First-principles data

crystal & space group & case & functional & remark & result & observed \\
\hline
Hf$_2$Zr$_6$ON & Fm-3m & +1% axial strain in the [110] direction & hybrid DFT (HSE06) & - & density of states within about 0.2 eV of the Fermi energy 0.626 states/eV per atom & - \\
SrMnSn$_3$ & Pm-3m & at the lattice parameters of SrMnGa$_3$ & DFT-PBEsol & - & density of states within about 0.4 eV of the Fermi energy 0.571 states/eV per atom; spin polarisation near the Fermi level 4.98 %; largest atomic spin magnetic moment 1.232 Bohr magnetons & - \\
Ti3Sb & Cmcm & - & hybrid DFT (HSE06) & - & V/N 17.3 Å3/atom & Ti3Sb (Pm-3n): volume 17.76 Å³/atom (diffraction) \\
CaAg$_4$P$_2$ & Cmmm & - & DFT-PBEsol & - & density of states within about 0.2 eV of the Fermi energy 0.247 states/eV per atom & - \\
Ca6Ga2O & Fm-3m & - & hybrid DFT (HSE06) & - & lowest Γ-point phonon frequency excluding acoustic modes (imaginary reported as negative) -57.88 cm-1 & - \\
B$_2$PN & Amm2 & - & r2SCAN+rVV10 & - & hole effective mass m$_h$* harmonically averaged over directions 0.598 m0; median of the energy distribution of optical transitions 3.935 eV & - \\
dizirconium carbide (Zr$_2$C) & P-3m1 & - & DFT (r2SCAN) & - & ρ$_{calc}$ 6.165 g/cc; average nearest-neighbour interatomic distance 2.303 Å; unit-cell parameter a 3.331 Å; c-axis lattice parameter 5.452 Å; average distance from the Zr site to its 3 nearest neighbors 2.303 Å & - \\
Sr2CrO3H & Immm & - & hybrid DFT (HSE06) & not the ground state & heat of formation -2.24 eV atom⁻¹ & - \\
C$_6$H$_6$In$_2$F$_2$Se$_4$ & P-1 & pressurized to 1 GPa & CAM-B3LYP+SOC & - & computed direct band gap 6.662 eV & - \\
Np$_2$Pd$_2$In & P4/mbm & - & CHGNet 0.3.0 (machine-learned potential) & not the ground state; doubtful: it relaxed to a cell whose proportions differ from the given one's by over 8% & V/N 22.7 Å3/atom & - \\
RbNa2Bi & Fm-3m & - & DFT-PBEsol & - & V/N 31.6 Å3/atom & - \\
Ba$_2$TlNbO$_6$ & R-3 & +1.6% [0001] uniaxial strain, lateral dimensions fixed & hybrid DFT (HSE06) & doubtful & hole effective mass m$_h$* harmonically averaged over directions 0.682 m0 & - \\
In$_2$GaBN$_4$ & I-42m & - & MS1 & - & V/N 11.7 Å3/atom & - \\
zinc silicon phosphide (ZnSiP$_2$) & Pna2$_1$ & - & hybrid DFT (HSE06) & - & heat of formation -0.37 eV atom⁻¹ & ZnSiP2 (I-42d): formation enthalpy -123.9 kJ/mol \\
Pb$_2$Zn$_3$STe$_4$ & R3m & - & DFT (r2SCAN) & - & V/N 32.5 Å3/atom & - \\
C16H11IO & P1 & - & r2SCAN+D3(BJ) & - & unit-cell parameter a 4.001 Å; lattice constant b 6.456 Å; c-axis lattice parameter 12.68 Å; ρ$_{calc}$ 1.821 g/cc; average nearest-neighbour interatomic distance 1.181 Å; shortest bond length from C to its first coordination sphere 1.080 Å & - \\
Ga$_6$NP$_4$As & P3m1 & - & BEEF-vdW & - & C44 42.19 GPa; Hill-averaged Poisson ratio 0.275; estimated Vickers hardness (empirical correlation) 6.044 GPa; longitudinal sound velocity v$_l$ (polycrystalline) 5.439 km/s; polycrystalline shear wave velocity 3.029 km/s; Debye temperature from elastic constants 369.8 K & - \\
CoPd$_2$ & Immm & (001) in-plane biaxial strain of +2.25% & DFT (LDA) & - & magnetization M 0.87 μ_B/atom & - \\
silver tricyanomethanide (AgC$_4$N$_3$) & Ima2 & pressurized to 4 GPa & MS1 & doubtful & average electron effective mass 2.35 m0 & - \\
NiPdGe$_2$ & P2$_1$/m & - & DFT-PBEsol & - & density of states within about 0.2 eV of the Fermi energy 0.291 states/eV per atom & - \\
Ta7Co & Pm-3 & -0.75% biaxial strain in the (001) plane & PET-OMAD-S (machine-learned potential) & - & V/N 16.8 Å3/atom & - \\
Mo3Co2NiSi3 & P3m1 & - & DFT-PBEsol & without LO-TO splitting & ω$_{max}$(Γ) 369 cm-1 & - \\
LaSO & Cmce & - & DFT-PBEsol & - & V/N 18.8 Å3/atom & volume 19.43 Å³/atom (diffraction) \\
B2 ScRu & Pm-3m & - & DFT (r2SCAN) & - & V/N 16.4 Å3/atom & volume 16.43 Å³/atom (diffraction) \\